Mn3Fe2Ge3 (P63/mcm)
functional: r2SCAN meta-GGA
3d orbital population per Mn atom (occupied states): 5.7
mean energy of the filled manganese 3d states measured from the Fermi level: -2.96 eV
3d orbital population per Fe atom (occupied states): 6.9
mean energy of the filled iron 3d states measured from the Fermi level: -2.82 eV
4s orbital population per Ge atom (occupied states): 1.5
mean energy of the filled germanium 4s states measured from the Fermi level: -9.92 eV

YMgZn17 (R3m, No. 160)
functional: r2SCAN meta-GGA
distance between nearest zinc atoms: 2.52 Å
shortest Mg–Zn distance: 2.95 Å
shortest Y–Zn distance: 3.11 Å

RhPdAgSn (F-43m, No. 216)
functional: r2SCAN meta-GGA
5s orbital population per Sn atom (occupied states): 1.4
mean energy of the filled tin 5s states measured from the Fermi level: -8.41 eV
5p orbital population per Sn atom (occupied states): 2.7
mean energy of the filled tin 5p states measured from the Fermi level: -4.12 eV

SiO2 (P-1, No. 2)
functional: r²SCAN shifted to the HSE06 gap
optical absorption edge at 1 μm⁻¹ (direct transitions only): 9.04 eV
calculated blueshift of the absorption onset from the bandgap: 1.42 eV
optical absorption edge at 10 μm⁻¹ (direct transitions only): 9.52 eV
absorption coefficient at 589 nm from direct transitions: 0.00 per μm
maximum theoretical PV efficiency for a 0.5-micrometer-thick absorber (direct absorption only): 0.0 %

Ca2AgCoF8 (Cmmm, No. 65)
functional: r²SCAN+U
4d orbital population per Ag atom (occupied states): 9.6
mean energy of the filled silver 4d states measured from the Fermi level: -2.10 eV
3d orbital population per Co atom (occupied states): 6.8
mean energy of the filled cobalt 3d states measured from the Fermi level: -4.21 eV
2p orbital population per F atom (occupied states): 5.8
mean energy of the filled fluorine 2p states measured from the Fermi level: -3.88 eV

ordered Sr0.5Ca0.5OHCl (P3m1, No. 156)
functional: r2SCAN meta-GGA
energy offset between the first and second valence bands: 0.00 eV

Gd4U2O11 (C2, No. 5)
functional: r²SCAN+U
shortest U–O distance: 2.15 Å
shortest Gd–O distance: 2.27 Å

1T'-WTe2 (P21/m, No. 11)
functional: HSE06 hybrid DFT
calculated VBM–CBM gap: 0.00 eV
experimental value: WTe2 (1T' monolayer, Pmn21): band gap 0.06 eV (monolayer, film, doped, ARPES)